Formula & Symmetry & System & Theory & Remark & Result & observed \\
\hline
Al5P2Sb3 & Imm2 & neutral H interstitial, 30-atom cell, from the pure elements & GGA-PBEsol & - & energy of formation 1.1 eV & - \\
ordered PbSe₀.₅Te₀.₅ & P4/nmm, no. 129 & (101) slab, 8.4 Å film & GGA-PBEsol & - & E_vac − E_VBM 4.4 eV & - \\
Ba₂SnBi₂ & P4/mbm, no. 127 & (100) slab, 16.8 Å film & r²SCAN+SOC & - & work function φ 2.9 eV & - \\
Cr₃GaC₂ & P6₃/mmc, no. 194 & neutral vacancy on the Cr sublattice (6-fold site), 48-atom cell, from the pure elements & BEEF-vdW & doubtful: it includes the strain energy of another functional's geometry & energy of formation 2.6 eV & - \\
ordered Sn₁.₂₅Ge₀.₇₅Te & Cm, no. 8 & - & rVV10 & - & bulk modulus B 32 GPa & - \\
V₅Mn₆Si & Cmmm, no. 65 & - & GGA-PBEsol & - & bulk modulus B 260 GPa & - \\
TaMo₄ & I4/mmm, no. 139 & W-for-Mo substitution (8-fold site), 1 in 20 & DFT-LDA & doubtful: it includes the strain energy of another functional's geometry & substitution energy E_sub 0.0 eV & - \\
AgBiSF2 & Cmcm & (100) surface, 3.8 Å film & PET-MAD-S 1.6 (machine-learned potential) & - & surface energy γ 0.2 J m-2 & - \\
Ni₃PdAu₂Zn₂ & Fmmm, no. 69 & - & GGA-PBEsol & - & νH 0.349; polycrystalline P-wave velocity 4.559 km/s; vt (polycrystal) 2.194 km/s; ΘD (elastic) 310.3 K & - \\
MgCdZn₄O₆ & P3, no. 143 & neutral Cd antisite on the Zn site (site 2 of 2), 36-atom cell, from the pure elements & GGA-PBEsol & - & energy of formation 1.3 eV & - \\
CsRbCd₂P₂ & P-3m1, no. 164 & (11-20) slab, 11.0 Å film & r²SCAN+D4+SOC & - & surface energy γ 0.5 J m-2 & - \\
Ru₂RhAl₃ & P4/mmm, no. 123 & Mn-for-Rh substitution, 1 in 4 & r2SCAN meta-GGA & - & substitution energy E_sub 1.4 eV & - \\
AlOCl & Pca21 & sheet, 2 layers & rVV10 & - & harmonic mean of the directional hole effective masses 1.382 m₀ & - \\
ordered HfS₀.₅Te₁.₅ & P-3m1, no. 164 & - & rev-vdW-DF2 & - & calculated band-gap energy 0.0 eV & - \\
LuVO₄ (lutetium vanadate) & - & (001)-oriented film, about 8 Å thick (on the ordered crystal's own axes), with S for the outermost O & GGA-PBEsol & - & mean nearest-neighbour distance 1.918 angstrom; thickness between the outermost atoms 8.270 angstrom; substituent–host NN distance in the slab 2.118 angstrom & - \\
La8As3PSe4 & C2 & - & PET-OMAD-S (machine-learned potential) & - & vt (polycrystal) 1.781 km/s; ΘD (elastic) 197.0 K & - \\
HgSe (mercuric selenide) & Pnma, no. 62 & - & rev-vdW-DF2 & doubtful: the gap is so narrow that the bands may be inverted & harmonic mean of the directional hole effective masses 0.118 m₀ & HgSe (zinc blende, F-43m): hole mass 0.78 m_e (single value) \\
Sr2ZnGe2OS6 & P-421m & - & GGA-PBEsol & - & average volume per atom 22 Å3/atom & volume 22.92 Å³/atom (293 K, diffraction) \\
Au₂CuPbTe₄ & Fmm2, no. 42 & - & r2SCAN meta-GGA & doubtful: the k-mesh, or the interpolation on it, may be too coarse & length of lattice vector a 8.900 angstrom; lattice constant b 8.924 angstrom & - \\
IrRh₃ & Pmmm, no. 47 & (110) slab, 4.4 Å film & r2SCAN meta-GGA & - & work function φ 5.3 eV & - \\
spinel manganese gallium oxide & - & - & GGA-PBEsol & not the ground state & electron effective mass m* 0.17 m₀ & - \\
BaMgAsF & P4/nmm, no. 129 & (100) slab, 8.7 Å film & r2SCAN meta-GGA & - & surface energy γ 0.8 J m-2 & - \\
ZrPdAg & I4mm, no. 107 & (110) slab, 7.4 Å film & GGA-PBEsol & - & DOS within ~0.2 eV of EF 0.681 states/eV per atom & - \\
PtNi₃Ge₄ & Pm, no. 6 & - & r2SCAN meta-GGA & - & average volume per atom 14 Å3/atom & - \\